| formula | space group | case | functional | remark | result | experimental value |
|---|---|---|---|---|---|---|
| CsCu3O2 | P-3m1, no. 164 | - | r²SCAN | - | computed Kane energy parameter of the lowest vertical band-to-band transition 0.45 eV | - |
| TlCaF3 | Pm-3m, no. 221 | - | HSE06 | - | computed band gap 5.79 eV | - |
| HgSCN | Pnnm, no. 58 | - | HSE06 | - | computed minimum direct band gap 2.53 eV | - |
| Rb2CuGaP2 | Pmmn, no. 59 | - | r2SCAN+rVV10 | - | computed band gap 0.08 eV | - |
| Sm3CuGeS7 | P6_3, no. 173 | - | r²SCAN | - | hydrostatic charge constant (d_h) 5.5 pC/N; minimum principal piezoelectric strain coefficient for a field along the polar axis -11.2 pC/N; largest shear piezoelectric strain constant 31.3 pC/N; max. thickness-shear k² 13.2 % | - |
| PrTiO2N | P2_12_12_1, no. 19 | - | r2SCAN+rVV10 | - | E_form -3.02 eV/atom | - |
| Ca3IrCl3 | Pm-3m, no. 221 | - | r2SCAN+rVV10 | - | pressure coefficient of the mean refractive index 10.65 10⁻³ per GPa; maximum stress-optic constant C 10.3 per TPa; highest AO figure of merit for longitudinal acoustic waves 9.08 10⁻¹⁵ s³/kg | - |
| Ba2ZnCl6 | P-62m, no. 189 | - | r2SCAN+rVV10 | - | E_form -2.38 eV/atom | - |
| V3MoP4 | P6_3/mmc, no. 194 | - | r²SCAN | - | average volume per atom 14.1 Å³ per atom | - |
| CeNF | F-43m | - | r²SCAN | - | computed minimum direct band gap 1.63 eV | - |
| RbBiTi2O6 | Pm, no. 6 | - | LDA, of the electrons alone | - | optical index n 2.533; birefringence 0.175 | - |
| RbLiBeF4 | F-43m, no. 216 | - | r²SCAN | - | magnetization M 0.00 μB per atom | - |
| hexagonal BaCl2 | - | - | r²SCAN | - | E_form -2.94 eV/atom | BaCl2 (Pnma): formation enthalpy = -855 kJ/mol (298 K) |
| Ar3Hg | P6_3/mmc, no. 194 | - | r2SCAN+D3 | - | VB1–VB2 splitting at the VBM 0.00 eV; minimum splitting between the top two valence bands near the VBM 0.00 eV; limited electron density-of-states effective mass 1.93 m_0 | - |
| Sc2ZrS4 | Cmmm | - | r²SCAN | - | ρ 3.70 g/cm3; E_compound − E_competing phases 26 meV/atom; cohesive energy 5.73 eV/atom; density of states at the Fermi level 0.45 per eV per atom | - |
| Mg5HgGa3Al | P4mm | - | r²SCAN | - | E_form -0.10 eV/atom | - |
| K3Na(SO4)2 | P-3m1 | - | r²SCAN | - | ω_max(Γ) without LO-TO splitting 1208 1/cm; dominant Raman peak position (700–1400 cm⁻¹ window) 987 1/cm; differential Raman cross-section per unit volume of the most intense peak between 700 and 1400 cm⁻¹ 54.1 10⁻⁹ per cm and steradian; total Raman scattering efficiency in the 700–1400 cm⁻¹ range (excluding LO modes) 66.5 10⁻⁹ per cm and steradian; fraction of the full spectrum's integrated Raman intensity due to the strongest line from 700 to 1400 cm⁻¹ 55 % | - |
| BaMg2BiSb | Cmcm, no. 63 | - | r²SCAN | - | ρ 5.40 g/cm3; E_compound − E_competing phases 38 meV/atom; cohesive energy 2.90 eV/atom | - |
| β-K2CO3 | C2/c, no. 15 | - | r²SCAN | - | high-frequency dielectric constant 2.29; frequency of the lowest-lying optical mode 61 1/cm; highest Γ-point phonon frequency including LO–TO splitting 1513 1/cm; 1/ε_∞ − 1/ε_0 0.287 | - |
| TlCl | Cmcm, no. 63 | - | r2SCAN+rVV10 | - | computed difference between the minimum direct gap and the fundamental band gap of the freestanding monolayer 0.00 eV; IP of the freestanding monolayer 5.69 eV; vacuum level difference across the freestanding monolayer 0.00 eV; computed band gap shift of the free-standing single layer relative to the bulk 1.30 eV; isolated-layer net areal moment density m/A 0 μB per nm² | - |
| ordered GeTe0.8S0.2 | R3m, no. 160 | - | HSE06 | - | computed band gap 0.61 eV | - |
| A15 Zr3Sn | Pm-3n | - | r²SCAN | - | r.m.s. velocity on the Fermi surface 3.36 10⁵ m/s | - |
| TiV2Re | Fm-3m, no. 225 | - | r²SCAN | - | r.m.s. velocity on the Fermi surface 4.45 10⁵ m/s | - |
| LaZnAl3 | I4mm, no. 107 | - | r²SCAN | - | magnetization M 0.00 μB per atom | - |
| IrPtCuBe | P4/nmm | - | r²SCAN | - | room-temperature resistivity 10.6 μΩ·cm | - |
| Zr2Pt2InSb | P-4m2, no. 115 | - | r²SCAN | - | magnetization M 0.00 μB per atom | - |
| InI | Pm-3m | - | r2SCAN+rVV10 | - | average volume per atom 36.0 Å³ per atom | InI (Cmcm): volume = 37.20 Å³/atom (diffraction) |
| NbTe2 | C2/m, no. 12 | - | vdW-DF3-opt2 | - | E_form -0.44 eV/atom | - |
| K2TeSe2 | Immm, no. 71 | - | r2SCAN+rVV10 | without LO-TO splitting | highest-frequency Γ mode without LO–TO splitting 166 1/cm | - |
| Mg5Ti2Si2C | P-3m1 | - | r²SCAN | - | planar-surface α_s 28 %; plasmonic quality factor −ε_1/ε_2 at 633 nm 0.62; R(633 nm) 70 %; visible light transmittance of a film 10 nm thick 18 %; reflectance contrast between polarisations at 633 nm 1 points | - |
| Ge2Te3I4 | R-3m, no. 166 | - | r2SCAN+D4, averaged at 300 K | - | mean hole effective mass m_h* 0.88 m_0 | - |
| defect chalcopyrite ZnGa2Te4 | - | temperature: 300, bands: hse06, carriers: electrons, doping: 19 | perturbation theory (r2SCAN) | - | electronic dielectric constant supplied to AMSET 9.1 | - |